First-principles data

crystal & symmetry & system & experiment & theory & remark & calculated band gap [eV] \\
\hline
CaCoIn & No. 62 & - & - & r²SCAN+SOC & - & 0.00 \\
Mn7Co & I4/mmm & - & - & PBEsol+DMFT & - & 0.00 \\
alpha-Ti & No. 194 & +6.75% shear strain between [0001] and [11-20] & unstrained Ti (P63/mmc): band gap = 0 eV (a metal, no gap) & DFT-LDA & - & 0.00 \\
InAlS$_2$Se & No. 36 & +1.5% biaxial strain in the (010) plane & - & DFT-LDA & - & 1.35 \\
Ca$_4$PdCuZn$_2$ & No. 187 & - & - & HSE06+D3(BJ) & - & 0.00 \\
Pb2SnS3 & Amm2 & -1.5% uniaxial strain along [001], other dimensions held & - & rev-vdW-DF2 & - & 0.79 \\
Sc$_2$H$_2$FBr$_3$ & No. 156 & +6.75% shear strain between [11-20] and [0001] & - & r²SCAN+D3(BJ) & - & 3.18 \\
Y$_3$Co$_2$Pb$_3$ & No. 12 & - & - & DFT (r2SCAN) & - & 0.00 \\
UGe$_2$ & No. 65 & - & band gap = 0 eV (orthorhombic, a metal, no gap) & SOGGA11 & - & 0.00 \\
Cs$_2$AuSb & No. 63 & - & - & hybrid DFT (HSE06) & - & 1.72 \\
CdZn$_3$Te$_4$ & No. 121 & - & - & r²SCAN0 & - & 3.01 \\
Sc2TaNbO8 & Pnc2 & at 12 GPa & - & DFT (PBEsol) & - & 3.04 \\
LiNaBi$_2$Ti$_4$O$_{12}$ & No. 38 & - & - & hybrid DFT (HSE06) & - & 3.90 \\
PbO & No. 64 & on the lattice of SnO & unstrained PbO (α-PbO litharge, tetragonal, P4/nmm): band gap = 1.92 eV & r²SCAN+rVV10 & - & 1.90 \\
Ca$_3$Zn & No. 63 & - & - & DFT (PBEsol) & - & 0.00 \\
Sc$_6$WO$_{12}$ & No. 148 & -1.2% biaxial strain in the (0001) plane & - & hybrid DFT (HSE06) & - & 4.75 \\
Co$_3$Pd$_5$ & No. 10 & - & - & PBEsol+DMFT & not the ground state & 0.00 \\
Sc$_2$Ni$_6$B & No. 225 & - & - & HSE12s & - & 0.00 \\
Cu$_2$ZnGa$_2$S$_5$ & No. 8 & +1.2% biaxial strain in the (010) plane & - & hybrid DFT (HSE06) & - & 1.66 \\
SrMnNiGe$_2$ & No. 5 & - & - & SOGGA & - & 0.00 \\
HfTiO$_4$ & No. 6 & on the lattice of HfZrO4 & HfTiO4 (orthorhombic, Pbcn): optical gap = 3.42 eV (film, annealed, indirect allowed transition, XPS Hf:Ti 0.38:0.62, optical absorption) & hybrid DFT (HSE06) & - & 3.92 \\
W$_4$NiGaS$_8$ & No. 216 & - & - & GFN1-xTB (tight binding) & - & 0.00 \\
Pb$_3$O$_4$ & No. 55 & +0.5% uniaxial strain along [100] & unstrained Pb3O4 (red lead, P42/mbc): band gap = 2.25 eV & HSEsol+SOC & - & 1.94 \\
tetragonal CrB & I41/amd & - & CrB (orthorhombic, Bf type, Cmcm): band gap = 0 eV (metallic, no gap) & TASK & - & 0.00 \\
CoGe$_2$ & No. 136 & +3% biaxial strain in the (001) plane, other dimensions held & unstrained CoGe2 (phase not stated): band gap = 0 eV (metallic, no gap) & hybrid DFT (HSE06) & - & 0.00 \\
CdO & Fm-3m & +2% biaxial strain in the (110) plane & unstrained CdO (rock-salt, Fm-3m): band gap = 0.8 eV (298 K, indirect) & DFT-LDA & - & 0.00 \\
CsCuAs & No. 12 & -1% biaxial strain in the (100) plane & - & DFT-LDA & - & 0.00 \\
Sc$_2$OsAg & No. 123 & - & - & DFT-LDA & - & 0.00 \\
HfO$_2$ & No. 31 & +2.25% shear strain between [100] and [010] & unstrained HfO2 (phase not stated): band gap = 5.6 eV & M06-2X & - & 8.52 \\
Ga$_7$AlS$_8$ & No. 156 & - & - & r²SCAN+D3(BJ) & - & 1.72 \\
TaS$_2$ & No. 166 & -2% uniaxial strain along [0001] & - & r²SCAN+D3(BJ) & - & 0.00 \\
Zn$_7$Al$_3$ & No. 12 & - & - & hybrid DFT (HSE06) & - & 0.00 \\